Calculated properties

DFT-HSE06 predicts that the (010) surface of MgCd3O4 (Amm2) (12.9 Å film) has a computed band-gap energy of 1.69 eV. DFT-PBE gives monoclinic ordered Sn0.5Si0.125Ge0.375 (Cm) a crystallographic density D_x of 5.098 g/cm³, a mean nearest-neighbour (NN) spacing of 2.583 Å, a lattice constant a of 16.13 Å, a b-axis length of 4.364 Å, a lattice constant c of 7.543 Å and an interaxial angle β in the conventional cell of 117.8 °. DFT-r2SCAN predicts that a neutral fluorine vacancy (V_F) in α-calcium fluoride (supercell size: 24 atoms, chemical potential limit: Ca-rich) has a ΔE_f of 0.67 eV. DFT-PBEsol gives the diamond cubic silicon(001) surface (Fd-3m) (H-terminated 4.1 Å slab) an ionization energy of 5.58 eV. MACE-MPA-0 (machine-learned potential) gives the tetragonal ordered W0.5Mo0.5B(100) surface (I-4m2) (4.7 Å thin film) a surface energy per unit area of 3.29 J/m^2. DFT-r2SCAN predicts that monoclinic ordered Ga0.25Al0.75P0.25Sb0.5As0.25 (Pm) has a ΔH_f of -0.40 eV per atom. r²SCAN+rVV10 predicts that a sheet of WMoO4 (Cm) (1 layer) has an ionization energy of 6.90 eV. vdW-DF-cx gives BaSrHfTiO6 (Pmmm) a ΔH_f of -3.58 eV per atom. DFT-PBE predicts that a neutral Ga vacancy (site 3 of 3) in a sheet of AlGa5Se6 (36-atom cell) (remark: doubtful) has an ionization energy of 5.78 eV. DFT (LDA) predicts that the (11-20) surface of In2Ga3P5 (R3m) (4.0 Å film) has an EA of 3.86 eV. DFT-r2SCAN predicts that a phosphorus substitutional on oxygen (P_O) (next to 3 Cd and 3 Mg) in trigonal Mg2CdO3 (P-3m1) (1 out of 12) has a substitutional energy of 6.94 eV. DFT-PBE predicts that the hexagonal LiRh(11-20) surface (P-6m2) (6.6 Å thin film) has a computed band-gap energy of 0.00 eV. Measurements on bulk LiRh (P-6m2) find a band gap of 0 eV (a metal, no gap). DFT-PBE gives a neutral antimony vacancy (V_Sb) (next to 2 Se and 4 Te) in a sheet of BiSbSeTe2 (calculated in a cell of 20 atoms) a vertical height h between the lowest and highest atoms of 7.479 Å, a mean radial displacement of the defect's first coordination shell (positive outward) of -0.037 Å and a max. displacement of host atoms of 1.287 Å. PBE+D3(BJ) predicts that InAlGa2Sb4 (Pmm2) has a computed band-gap energy of 0.00 eV. DFT-PBE gives a neutral phosphorus vacancy (V_P) (site 1 of 2) in orthorhombic ordered GaP0.75As0.25 (Amm2) (32-atom simulation cell, with respect to the elemental phases) a ΔE_f of 3.06 eV. PBE+SOC predicts that the orthorhombic GaAl2PAs2(010) surface (Imm2) (12.0 Å thin film) has an EA of 4.15 eV.